DFT results

With r2SCAN+U, we obtain for V2Si2O7 [P-1] an atomic volume of 10.8 Å³ per atom.
With r²SCAN, we obtain for BaAgO2 [P4/mmm] an atomic volume of 16.7 Å³ per atom.
Calculations on Ce2Co3Ga5 [Ibam] with r²SCAN yield an atomic volume of 17.0 Å³ per atom.
Calculations on Ca<sub>2</sub>CoIrO<sub>6</sub> [P2<sub>1</sub>/c, monoclinic] with r²SCAN yield an atomic volume of 11.2 Å³ per atom.
Calculations on scheelite-type ZrGeO<sub>4</sub> with HSE yield an atomic volume of 10.4 Å³ per atom. Measurements on it find a volume of 10.41 Å³/atom (diffraction).
Calculations on BaY<sub>2</sub>PdO<sub>5</sub> [P4/mbm, tetragonal] with r²SCAN yield an atomic volume of 13.9 Å³ per atom. In the lab, it shows a volume of 13.78 Å³/atom (diffraction).
With HSE, we obtain for CuPt-ordered Ga<sub>2</sub>AsP an atomic volume of 21.6 Å³ per atom.
Calculations on LiBC [P6<sub>3</sub>/mmc, hexagonal] with HSE yield an atomic volume of 7.5 Å³ per atom.